Simulation summary

formula	symmetry	system	functional	volume per atom [Å³/atom]	experiment
UTaO5	Pma2	-	r²SCAN	14.1	-
Al2BaS4	#152	-	r²SCAN	25.7	-
Mo2TaN2	#194	-	r²SCAN	11.5	-
FeNiK2O4	#82	-	r2SCAN+rVV10	14.9	-
InAu3Na2	#166	-	r²SCAN	21.2	-
Mn3GeC	#140	-	r²SCAN	11.6	volume = 11.68 Å³/atom (diffraction)
Fe2CeP2	#139	-	r2SCAN+rVV10	14.6	-
Mo2Na3Br9	#189	-	r2SCAN+rVV10	27.8	-
Be3Eu4Si5	#187	-	r²SCAN	19.9	-
Ba4Mo13O14N7	P4/mmm	no spin	r²SCAN	12.4	-
RhLaSb	#62	-	r2SCAN+rVV10	23.2	-
TlPO4	#82	-	r²SCAN	16.3	TlPO4 (Cmcm): volume = 12.73 Å³/atom (diffraction)
K2Pb(SO4)2	R-3m	-	r²SCAN	14.0	volume = 14.00 Å³/atom (diffraction)
V2F5	C2/c	-	r2SCAN+rVV10	11.8	-
KMn(SO4)2	C2/m	-	r2SCAN+U	14.0	-
SrSO3	#160	-	r2SCAN+rVV10	14.7	-